stibnite antimony trisulfide
functional: r²SCAN
cohesive energy: 3.08 eV per atom
experimental value: cohesive energy 3.12 eV per atom (heats of formation)

CeRh3 (Pm-3m)
functional: revTPSS
net moment: 0.00 μB/atom

D03-ordered triiron aluminide
functional: PBE
energy of formation: -0.19 eV/atom
experimental value: formation enthalpy -78 kJ/mol (assessed experimental data)

L12 HfRh$_{3}$
functional: PBE+D3
energy of formation: -0.74 eV/atom

Tl3CuNb2Se12 (P21/c)
functional: r2SCAN+D3
remark: D3 may have made this false
volume: 26.7 Å³/atom
experimental value: volume 26.09 Å³/atom (175 K, diffraction)

3R-copper aluminum oxide
functional: r2SCAN+rVV10
energy of formation: -2.33 eV/atom

CdI2-type cobalt(II) bromide
functional: vdW-DF2
volume: 27.1 Å³/atom

orthorhombic Cs$_{2}$CuNbSe$_{4}$ (Fddd)
functional: PBEsol
volume: 32.5 Å³/atom
experimental value: volume 33.39 Å³/atom (293 K, diffraction)

monoclinic CuHg(SeO$_{3}$)$_{2}$ (P2$_{1}$/c)
functional: revPBE
remark: it relaxed far from the starting structure
volume: 24.1 Å³/atom
experimental value: volume 14.51 Å³/atom (293 K, diffraction)

hexagonal tungsten carbide, geometry: r2SCAN
functional: RPA
energy of formation: -0.23 eV/atom
experimental value: formation enthalpy -0.195 eV/atom (298 K)

orthorhombic lead bromide, after r2SCAN+rVV10 structural relaxation
functional: RPA
cohesive energy: 2.82 eV per atom
experimental value: cohesive energy 166.3 kcal/mol

hexagonal SmPd2Al3 (#191)
functional: HSEsol
energy of formation: -1.00 eV/atom

tetragonal pentaniobium trisilicide (I4/mcm)
functional: r2SCAN0
lattice constant a: 6.543 Å
lattice constant c: 11.843 Å
experimental value: a = 6.57 Å (α, tetragonal)

cubic BaZrO3 (Pm-3m), on the r2SCAN structure
functional: HLE17
computed least direct gap: 3.94 eV
experimental value: smallest direct gap 4.86 eV (cubic perovskite, UV-visible transmittance)

rhombohedral sodium metaborate (R$\bar{3}$c)
functional: PBEsol
computed least direct gap: 4.14 eV

AgAsSe2 (R-3m)
functional: r2SCAN+D4
lattice constant a: 3.876 Å
lattice constant c: 19.488 Å
experimental value: a = 3.915, c = 20.376 Å (diffraction)

Ga4SnSe7 (Pc)
functional: r²SCAN
volume: 27.1 Å³/atom
experimental value: volume 26.25 Å³/atom (293 K, diffraction)

CsCl-type TmAu (Pm$\bar{3}$m)
functional: LAK
volume: 22.9 Å³/atom
experimental value: volume 21.80 Å³/atom (diffraction)

alpha-Bi2O3 (P21/c)
functional: PBE0
lattice constant a: 5.830 Å
lattice constant b: 8.409 Å
lattice constant c: 7.548 Å
cell angle β: 113.11 degrees
experimental value: a = 5.849, b = 8.164, c = 7.504 Å (alpha, monoclinic, 300 K, synchrotron powder XRD, on the paper's own axes)

calcite-type vanadium borate
functional: HSE06
volume: 8.9 Å³/atom
experimental value: volume 8.64 Å³/atom (diffraction)

Gd3Ga5O12 (Ia-3d)
functional: PBEsol
computed band gap: 3.28 eV
experimental value: band gap 5.7 eV (garnet, 298 K)

orthorhombic antimony trifluoride (Ama2)
functional: r²SCAN
cohesive energy: 3.78 eV per atom
experimental value: cohesive energy 3.66 eV per atom (heats of formation)

orthorhombic GdPt (Pnma)
functional: rVV10
net moment: 3.57 μB/atom
experimental value: net moment 3.35 μB/atom (at 4.2 K, from the spontaneous magnetisation)

rhombohedral BiSbTeSe$_{2}$ (R3m)
functional: revPBE+D3
lattice constant a: 4.138 Å
lattice constant c: 28.536 Å
experimental value: a = 4.16, c = 29.41 Å (powder XRD of crushed crystals)